Simulation summary

orthorhombic Fe2CoCuB4 (iron cobalt copper boride) (Imm2), -2.4% uniaxial strain along [100], other dimensions held by MACE-MPA-0 (machine-learned potential) -> energy relative to the unstrained cell 4.952 meV/atom, uniaxial stress, positive in tension -8.754 GPa
rhombohedral intermetallic Sc2Rh4ZnSn (R-3m) by hybrid DFT (HSE06) -> computed band gap 0.0 eV
rhombohedral ScBiS3 (scandium bismuth sulfide) (R3c), +1% biaxial strain in the (0001) plane by hybrid DFT (HSE06) -> computed band gap 2.5 eV
CaMg5ZnCu (C2) by hybrid DFT (HSE06) -> computed band gap 0.0 eV
trigonal diiron silicide (P-3m1), -1% biaxial strain in the (0001) plane by DFT (PBEsol) -> energy relative to the unstrained cell 3.809 meV/atom, mean in-plane stress, positive in tension -5.721 GPa
NbSnPtTe6 (R3) by hybrid DFT (HSE06) (remark: doubtful) -> density of states within about 0.2 eV of the Fermi level 0.383 states/eV per atom
C15 NbCo2 (Fd-3m), -1.5% uniaxial strain along [001] by DFT (r2SCAN) (remark: doubtful: the average over energy may be far from the value at the Fermi level itself, and can even change the other way) -> density of states within about 0.2 eV of the Fermi level 1.460 states/eV per atom
rhombohedral CaP2GeO6 (R-3), on the lattice of CaB2GeO6 by MN12-SX (remark: doubtful: the cells may be in different spin or electronic states, so their differences needn't come from the stated change) -> computed band gap 4.3 eV
trigonal intermetallic Ta3V2Mo4 (P-3m1) by DFT (r2SCAN) -> volume 16 Å³/atom
tetragonal UNi2Si2 (uranium nickel silicide) (P4/nmm) by DFT (PBEsol) -> volume 14 Å³/atom; vs experiment: UNi2Si2 (I4/mmm): volume 15.01 Å³/atom (diffraction)
hexagonal titanium disulphide (P63/mmc) by rSCAN -> density of states within about 0.2 eV of the Fermi level 0.244 states/eV per atom
orthorhombic Zr3GaN (zirconium gallium nitride) (Cmcm), +2% uniaxial strain along [001] by AM05 -> density of states within about 0.2 eV of the Fermi level 0.593 states/eV per atom
orthorhombic intermetallic Ca2HfTi3Ir4 (C222) by MACE-MPA-0 (machine-learned potential) -> volume 20 Å³/atom
ZrCo5 (P6/mmm) by MACE-MPA-0 (machine-learned potential) -> formation energy -0.1 eV/atom
rhombohedral Ga6PAs5 (R3) by DFT (r2SCAN) -> volume 22 Å³/atom
monoclinic CuAsSe4 (C2/m) by r2SCAN+D4 (remark: doubtful: it includes the strain energy of another functional's geometry) -> formation energy 0.0 eV/atom
tetragonal intermetallic Nb5Ta4Co (P4/mmm) by SevenNet-l3i5 (machine-learned potential) -> shear modulus (Hill average) 18.75 GPa, Young's modulus (Hill average) 54.42 GPa, elastic constant C11 236.1 GPa, elastic constant C12 159.3 GPa, elastic constant C13 159.3 GPa, elastic constant C33 236.0 GPa
tetragonal copper(II) hexafluorotitanate (I4/m) by DFT (PBEsol) (remark: without LO-TO splitting) -> highest zone-center phonon frequency 647 cm-1
ZrTeSe4 (C2/m) by PET-MAD-S 1.6+D3(BJ) (machine-learned potential) (remark: without LO-TO splitting) -> highest zone-center phonon frequency 239 cm-1
cubic intermetallic Ta6AgAu (Pm-3) by hybrid DFT (HSE06) -> computed band gap 0.0 eV
trigonal intermetallic Ta3Co7MoAl (P3m1) by EAM (force field) -> bulk modulus 163 GPa
orthorhombic intermetallic OsRhPtNi (Pmmm) by SevenNet-0 (machine-learned potential) -> volume 14 Å³/atom
rhombohedral CeCdPO (R-3m) by MACE-MPA-0 (machine-learned potential) (remark: without LO-TO splitting) -> highest zone-center phonon frequency 360 cm-1
tetragonal YSc2ZnN (yttrium scandium zinc nitride) (P4/mmm) by DFT (PBEsol) -> formation energy -1.0 eV/atom
Sc2Y2GaN5 (R-3m) by DFT (r2SCAN) -> elastic constant C13 93.01 GPa, elastic constant C33 393.3 GPa, elastic constant C44 101.4 GPa, Poisson's ratio (Hill average) 0.283, longitudinal speed of sound in a polycrystal 7.625 km/s, transverse speed of sound in a polycrystal 4.193 km/s
cubic intermetallic TaW2Ru (Fm-3m), on the lattice of TaW2Ag by hybrid DFT (HSE06) (remark: doubtful) -> mean Fermi velocity 4.458 10⁵ m/s
Ba2AuO2Br (R-3m) by vdW-DF -> mean electron effective mass 0.74 m_e
orthorhombic elemental sulfur (Cmcm), at 6 GPa by HSE06+D3 -> computed band gap 1.2 eV; vs experiment: S (Fddd) at ambient pressure: band gap 2.65 eV (298 K)
monoclinic AgBi2F8 (silver bismuth fluoride) (C2/m), at 20 GPa by mBEEF (remark: doubtful: the average over energy may be far from the value at the Fermi level itself, and can even change the other way) -> density of states within about 0.4 eV of the Fermi level 0.254 states/eV per atom
trigonal Li2AgF3 (lithium silver fluoride) (P-3m1), at 1.5 GPa by hybrid DFT (HSE06) -> mean electron effective mass 1.14 m_e
orthorhombic AgMnSnSe4 (silver manganese tin selenide) (Imma) by MVS -> net magnetic moment 0.5 μB/atom
hexagonal SrLiAs (strontium lithium arsenide) (P63/mmc) by DFT-LDA -> formation energy -1.1 eV/atom